Computed values

compound	symmetry	case	functional	result	experiment
cubic perovskite calcium zirconium oxide	-	-	vdW-DF-cx	unit cell dimension a 4.106 Å	a = 4.02 Å (diffraction)
indium(I) bromide (InBr)	No. 63	-	r2SCAN+D3	unit cell dimension a 4.539 Å; b-axis lattice constant 12.247 Å; length of lattice vector c 4.524 Å	a = 4.46, b = 12.39, c = 4.73 Å (diffraction, on the paper's own axes)
FeB-type YPt	Pnma	-	MS2	unit cell dimension a 7.034 Å; b-axis lattice constant 4.473 Å; length of lattice vector c 5.542 Å	-
tetragonal barium molybdate	-	on the r2SCAN structure	QSGW	calculated band gap Eg 7.74 eV	optical gap 4.43 eV (at an unstated temperature, by optical absorption, on a single crystal)
VAg₂I₃O₁₁	No. 61	-	DFT (LDA)	formation enthalpy -0.94 eV atom⁻¹	-
CdSr₂Ge₂OS₆	No. 113	-	DFT-PBE	formation enthalpy -1.23 eV atom⁻¹	-
Bi12SiO20	I23	-	vdW-DF3-opt2	average volume per atom 15.7 Å³ per atom	volume 15.63 Å³/atom (diffraction)
rhombohedral BiFeO3	R3c	-	HSE06+D3	bulk modulus B0 120 GPa	bulk modulus 100 GPa (powder, synchrotron XRD in a diamond anvil cell at room temperature)
nickel tantalate (NiTa₂O₆)	No. 136	-	vdW-DF-cx	average volume per atom 11.2 Å³ per atom	volume 11.33 Å³/atom (diffraction)
Ru₄LaP₁₂	No. 204	-	BLYP	formation enthalpy -0.56 eV atom⁻¹	-
Cs₅P₅Se₁₂	No. 81	-	revPBE	calculated band gap Eg 1.65 eV	optical gap 2.17 eV (approximate absorption edge)
VCu₂RbS₄	No. 40	-	LAK	formation enthalpy -1.01 eV atom⁻¹	-